Calculated properties

PBE run on trigonal Br2ClCuNa2 (P3m1) finished: cell parameter a = 4.062 Å, c lattice constant = 9.835 Å, mass density = 3.601 g/cm^3, average nearest-neighbor distance ⟨d_NN⟩ = 2.783 Å
r2SCAN run on rhombohedral C2N3Nb3Zr2 (R3m), pressurized to 3 GPa finished: cell parameter a = 3.189 Å, c lattice constant = 38.86 Å, mass density = 7.673 g/cm^3, average nearest-neighbor distance ⟨d_NN⟩ = 2.228 Å, minimum first-shell coordination distance d_min of N = 2.235 Å, largest N–ligand distance in the first coordination shell = 2.310 Å
rev-vdW-DF2 run on trigonal ordered WSe0.75Te1.25 (P3m1) finished: cell parameter a = 3.446 Å, c lattice constant = 27.43 Å, mass density = 9.479 g/cm^3, average nearest-neighbor distance ⟨d_NN⟩ = 2.647 Å
PBE+D3(BJ) run on In2Ga2Se3Te (R3m) finished: cell parameter a = 3.970 Å, c lattice constant = 49.24 Å, mass density = 5.437 g/cm^3, average nearest-neighbor distance ⟨d_NN⟩ = 2.604 Å
LDA run on Li2SiO3 (Cmc21), -1.6% biaxial strain in the (100) plane finished: cell parameter a = 9.362 Å, lattice constant b = 5.207 Å, c lattice constant = 4.538 Å, mass density = 2.701 g/cm^3, average nearest-neighbor distance ⟨d_NN⟩ = 1.702 Å, minimum first-shell coordination distance d_min of Li = 1.874 Å [experimental value: Li2SiO3 (Cmc21): a = 9.394, b = 5.404, c = 4.649 Å (298 K, diffraction, on the paper's own axes); unstrained Li2SiO3 (Cmc21): density 2.52 g/cm³]
PBEsol run on trigonal Al2O6ScY (P-3m1) finished: cell parameter a = 3.330 Å, c lattice constant = 11.45 Å, mass density = 4.285 g/cm^3, average nearest-neighbor distance ⟨d_NN⟩ = 1.922 Å, minimum first-shell coordination distance d_min of O = 1.833 Å, largest O–ligand distance in the first coordination shell = 1.923 Å
PBE run on LaYAl2O6 (R32), -2.4% biaxial strain in the (0001) plane finished: cell parameter a = 5.234 Å, c lattice constant = 13.16 Å, mass density = 6.029 g/cm^3, average nearest-neighbor distance ⟨d_NN⟩ = 1.975 Å, minimum first-shell coordination distance d_min of Y = 2.262 Å, largest Y–ligand distance in the first coordination shell = 2.262 Å
PBEsol run on trigonal ordered AlP0.5Sb0.5 (P3m1), [11-20] axis strained uniaxially by -2% finished: cell parameter a = 4.095 Å, c lattice constant = 6.794 Å, mass density = 3.527 g/cm^3, average nearest-neighbor distance ⟨d_NN⟩ = 2.443 Å, minimum first-shell coordination distance d_min of Sb = 2.581 Å, largest Sb–ligand distance in the first coordination shell = 2.661 Å
PBE run on orthorhombic ordered In0.8Al0.2P (Imm2), -0.8% isotropic strain within the (100) plane finished: cell parameter a = 4.165 Å, lattice constant b = 20.56 Å, c lattice constant = 5.809 Å, mass density = 4.280 g/cm^3, average nearest-neighbor distance ⟨d_NN⟩ = 2.488 Å, minimum first-shell coordination distance d_min of In = 2.553 Å
r2SCAN run on tetragonal ordered Hf0.25Zr0.5Ti0.25O2 (I-42m) finished: cell parameter a = 5.031 Å, c lattice constant = 10.40 Å, mass density = 6.769 g/cm^3, average nearest-neighbor distance ⟨d_NN⟩ = 1.983 Å, minimum first-shell coordination distance d_min of Ti = 1.856 Å, largest Ti–ligand distance in the first coordination shell = 1.856 Å
PBE run on tetragonal Ca2MoNiSb4 (P-4m2), pressurized to 6 GPa finished: cell parameter a = 4.238 Å, c lattice constant = 9.960 Å, mass density = 6.701 g/cm^3, average nearest-neighbor distance ⟨d_NN⟩ = 2.855 Å, mean distance between the nickel site and the 8 closest atoms = 2.814 Å
PBEsol run on K4AlTaCl12 (R-3m), +0.8% biaxial strain in the (10-10) plane finished: cell parameter a = 6.895 Å, c lattice constant = 34.82 Å, mass density = 2.727 g/cm^3, average nearest-neighbor distance ⟨d_NN⟩ = 2.511 Å, minimum first-shell coordination distance d_min of K = 3.054 Å, largest K–ligand distance in the first coordination shell = 3.503 Å
PBE run on orthorhombic Mo2Si6V (Fmmm) finished: cell parameter a = 4.523 Å, lattice constant b = 7.855 Å, c lattice constant = 13.54 Å, mass density = 5.678 g/cm^3, average nearest-neighbor distance ⟨d_NN⟩ = 2.589 Å, minimum first-shell coordination distance d_min of V = 2.579 Å
PBEsol run on hexagonal BaMnO3 (P63mc), -0.75% isotropic strain within the (0001) plane finished: cell parameter a = 5.598 Å, c lattice constant = 4.864 Å, mass density = 6.045 g/cm^3, average nearest-neighbor distance ⟨d_NN⟩ = 2.078 Å, minimum first-shell coordination distance d_min of Ba = 2.808 Å, largest Ba–ligand distance in the first coordination shell = 3.506 Å [experimental value: unstrained BaMnO3 (P63mc): a = 5.7, c = 4.816 Å (powder X-ray diffraction); unstrained BaMnO3 (α, BaNiO3 type, P63mc): density 6.06 g/cm³ (pycnometry)]
PBE run on tetragonal ordered Sc0.6In0.4N (I4/mmm), +0.5% isotropic strain within the (001) plane finished: cell parameter a = 3.261 Å, c lattice constant = 22.94 Å, mass density = 5.918 g/cm^3, average nearest-neighbor distance ⟨d_NN⟩ = 2.250 Å, minimum first-shell coordination distance d_min of N = 2.194 Å, largest N–ligand distance in the first coordination shell = 2.374 Å
PBE run on triclinic ordered Si0.5Ge0.5 (P1), pressurized to 10 GPa finished: cell parameter a = 5.550 Å, lattice constant b = 5.736 Å, c lattice constant = 5.736 Å, mass density = 4.720 g/cm^3, average nearest-neighbor distance ⟨d_NN⟩ = 2.339 Å, minimum first-shell coordination distance d_min of Ge = 2.364 Å